DFT results

Formula & Space group & Case & Theory & Remark & Result & expt. \\
\hline
cubic ordered Cs$_{0.5}$Rb$_{0.5}$MgCl$_3$ & Fm$\bar{3}$m & - & PBEsol & - & static relative permittivity 9.3 & - \\
hexagonal RbZnAs & P6$_3$/mmc & - & GAM & - & elastic stiffness coefficient c$_{44}$ 11.27 GPa; Voigt-Reuss-Hill Poisson ratio ν$_{VRH}$ 0.207; longitudinal sound speed in the polycrystalline material 3.507 km s⁻¹; transverse acoustic velocity v$_T$ in polycrystalline form 2.131 km s⁻¹; Debye temperature from elastic wave velocities 223.3 K & - \\
hexagonal La$_2$NiCuGe$_2$ & P$\bar{6}$m2 & - & PET-OMat-S (machine-learned potential) & - & elastic stiffness coefficient c$_{44}$ 32.89 GPa; Voigt-Reuss-Hill Poisson ratio ν$_{VRH}$ 0.342; longitudinal sound speed in the polycrystalline material 4.030 km s⁻¹; transverse acoustic velocity v$_T$ in polycrystalline form 1.975 km s⁻¹; Debye temperature from elastic wave velocities 236.6 K & - \\
B4NAs3 & Amm2 & - & PBEsol & without LO-TO splitting & highest-frequency Γ mode without LO–TO splitting 840 cm^-1 & - \\
monoclinic AgBiO$_3$ & C2/m & - & LDA & - & V/N 14.4 Å3/atom & AgBiO3 (R-3): volume 14.81 Å³/atom (diffraction) \\
Ba3Sb2O8 & R-3m & +2.4% biaxial strain in the (0001) plane, other dimensions held & PET-OMat-S (machine-learned potential) & - & lowest Γ-point phonon frequency excluding acoustic modes (imaginary reported as negative) -74.34 cm^-1 & - \\
monoclinic AsSeBr & P2$_1$/m & - & LDA & - & calculated E$_g$ (direct) 1.224 eV & - \\
cubic MgPd$_2$Cu & Fm$\bar{3}$m & - & PET-OMat-S (machine-learned potential) & - & V/N 14.6 Å3/atom & - \\
monoclinic Li$_5$InO$_4$ & C2/m & - & PBEsol & - & bulk modulus K 75 GPa & - \\
tetragonal BaCo$_2$GeP & I4mm & - & MACE-MPA-0 (machine-learned potential) & - & E$_{form}$ -0.63 eV per atom & - \\
orthorhombic ordered Cd$_{0.5}$Hg$_{0.25}$Zn$_{0.25}$Se & Amm2 & - & Stillinger-Weber (force field) & - & V/N 26.5 Å3/atom & - \\
monoclinic Tl$_2$HSBr & P2$_1$/m & uniaxially strained by +2% along [100] & PBEsol & - & total energy per atom referenced to zero strain 0.448 meV per atom; uniaxial tensile stress (negative in compression) 0.272 GPa & - \\
cubic K$_2$TiRuC$_6$ & Fm$\bar{3}$m & in the unit cell of K$_2$TiRuO$_6$ & BLYP & - & calculated energy gap 0.00 eV & - \\
rhombohedral LuBiO$_3$ & R$\bar{3}$ & P = 4 GPa & r2SCAN & - & static relative permittivity 25.7 & - \\
wurtzite BP & P6$_3$mc & -3% isotropic strain within the (0001) plane & PET-OMAD-S (machine-learned potential) & - & V/N 11.0 Å3/atom & unstrained BP (F-43m): volume 11.68 Å³/atom (diffraction) \\
RbK2Ag3Sb2 & No. 166 & - & r2SCAN & - & static relative permittivity 11.5 & - \\
orthorhombic ordered In$_{0.5}$Al$_{0.5}$P$_{0.25}$Sb$_{0.5}$As$_{0.25}$ & Pmm2 & - & r2SCAN & - & hole effective mass (harmonic mean over directions) 0.148 mₑ; highest Γ-point phonon frequency of the simulation cell 367.5 cm^-1; E$_{mix}$ (ref. In$_2$Al$_2$PAs$_3$ and In$_2$Al$_2$PSb$_3$, both Pmm2) 26.36 meV per atom & - \\
tetragonal Ti$_4$Ru$_3$Al & P4/mmm & - & PET-OMAD-S (machine-learned potential) & - & Voigt–Reuss–Hill shear modulus 84.01 GPa; Young's modulus (Voigt–Reuss–Hill average) 216.7 GPa; elastic stiffness coefficient c$_{11}$ 294.9 GPa; elastic stiffness coefficient c$_{12}$ 109.7 GPa; elastic stiffness coefficient c$_{13}$ 125.0 GPa; elastic stiffness coefficient c$_{33}$ 240.0 GPa & - \\
B2 MnPd & Pm$\bar{3}$m & - & HSE06 & not the ground state & V/N 15.6 Å3/atom & volume 15.63 Å³/atom (diffraction) \\
GeSi2 & I41/amd & - & r2SCAN & without LO-TO splitting & highest-frequency Γ mode without LO–TO splitting 490 cm^-1 & - \\
HfZn & P4/nmm & - & SOGGA & - & E$_{form}$ -0.16 eV per atom & - \\
Rb2AgAuTe2 & P-6m2 & on the lattice of K2AgAuTe2 & optB88-vdW & - & lowest Γ-point phonon frequency excluding acoustic modes (imaginary reported as negative) 37.55 cm^-1 & - \\
hexagonal CaVB$_4$ & P6/mmm & in the unit cell of CaNbB$_4$ & r2SCAN-L & - & density of states N(E) averaged over approximately E$_F$ ± 0.2 eV 0.440 states/eV per atom & - \\
MgO & I4/m & - & HSE06 & - & calculated E$_g$ (direct) 5.035 eV & MgO (cubic, Fm-3m): band gap 7.5 eV \\
tetragonal ScHfO & P4/nmm & - & r2SCAN+rVV10 & - & density of states N(E) averaged over approximately E$_F$ ± 0.2 eV 0.545 states/eV per atom & - \\
Ti2NiAl9 & P-1 & - & PBEsol & - & E$_{form}$ -0.25 eV per atom & - \\
SrMgO2 & P4/nmm & - & PBEsol & - & mean high-frequency relative permittivity 3.682; directionally averaged long-wavelength refractive index 1.919; birefringence Δn (n$_e$ − n$_o$) 0.071 & - \\
monoclinic K$_3$GeSe$_3$ & C2/m & - & PBEsol+D3(BJ) & doubtful: it includes the strain energy of another functional's geometry & E$_{form}$ -1.00 eV per atom & - \\
rhombohedral ScAlO$_3$ & R3c & - & r2SCAN+D3(BJ) & - & V/N 9.7 Å3/atom & ScAlO3 (Pnma): volume 9.30 Å³/atom (diffraction) \\
α-WSnO$_4$ & - & +1.5% isotropic strain within the (001) plane & r2SCAN & without LO-TO splitting & highest-frequency Γ mode without LO–TO splitting 971 cm^-1 & unstrained WSnO4 (Pnna): highest zone-centre phonon 778 cm⁻¹ (powder, micro-Raman spectroscopy) \\
FrLaS2 & P63/mmc & - & PET-MAD-S 1.6+D3(BJ) (machine-learned potential) & - & elastic stiffness coefficient c$_{44}$ 15.89 GPa; Voigt-Reuss-Hill Poisson ratio ν$_{VRH}$ 0.277; longitudinal sound speed in the polycrystalline material 3.506 km s⁻¹; transverse acoustic velocity v$_T$ in polycrystalline form 1.948 km s⁻¹; Debye temperature from elastic wave velocities 201.6 K & - \\
Cu4SO3 & I-42m & - & RPA@r2SCAN & - & E$_{form}$ -0.48 eV per atom & - \\